Computed values

Q: What does r2SCAN+rVV10 give for Cs6SbTe5O11F7 in P-1?
A: The STH binding energy is 1.42 eV and the ε_STH − ε_VBM is 3.03 eV.

Task: estimate the r²SCAN result for Cs2NaYBr6 in I4/m.
Answer: ρ_calc 3.91 g/cm³, energy above the lowest-energy combination of other phases -15 meV atom⁻¹ and atomization energy per atom 3.56 eV/atom
In experiments on Cs2NaYBr6 (Fm-3m), the density is 3.9 g/cm³ (Ce-doped).

Q: What does r²SCAN give for a (2-1-12) slab of MgTi6C3O6 in P-31m?
A: The γ_surf is 1.15 J m-2.

Task: estimate the r²SCAN result for Si2BC2P in Cmc21.
Answer: clamped-ion permittivity ε∞ computed with the r2SCAN functional 7.87

Q: What does r²SCAN give for Fe3GaB in R-3m?
A: The bulk elastic modulus is 136 GPa.

Q: What does r²SCAN give for HfZr2S in P42/n?
A: The bulk elastic modulus is 128 GPa.

Task: estimate the r²SCAN result for Ac2MgO4 in I4/mmm.
Answer: formation energy per atom -3.41 eV/atom

Task: estimate the HSE06 result for Al5Rh3O12 in R3.
Answer: theoretical Eg (direct) 3.86 eV and theoretical band gap including spin-orbit coupling 3.74 eV

Q: What does r²SCAN give for Cs3Bi7O9Te3 in P-3?
A: The mean atomic volume is 29.5 Å^3/atom.

Task: estimate the r2SCAN+rVV10 result for a (100) slab of Pb2UO5 in C2/c (against: water).
Answer: ionization potential (semilocal DFT) 5.61 eV and electron affinity χ from a semilocal functional 3.88 eV

Q: What does r²SCAN give for cerium monosilicide in Pnma?
A: The theoretical band gap Eg is 0.00 eV.
In experiments on it, the band gap is 0 eV (FeB type, a metal, no gap).

Q: What does r²SCAN give for Si7C7H9 in Cm?
A: The net magnetic moment μ is 0.00 Bohr magnetons per atom.

Task: estimate the r²SCAN result for a (110) slab of LaTh in P4/mmm.
Answer: γ_surf 0.91 J m-2

Q: What does r2SCAN+rVV10 give for Ta3Mo18Tc4S47 in P3?
A: The mean atomic volume is 18.0 Å^3/atom.

Q: What does r2SCAN+rVV10 give for elemental silicon?
A: The mean atomic volume is 20.1 Å^3/atom.
In the lab, it shows a volume of 20.02 Å³/atom (diffraction).

Task: estimate the r²SCAN result for Cu8P2S5 in Cm.
Answer: net magnetic moment μ 0.00 Bohr magnetons per atom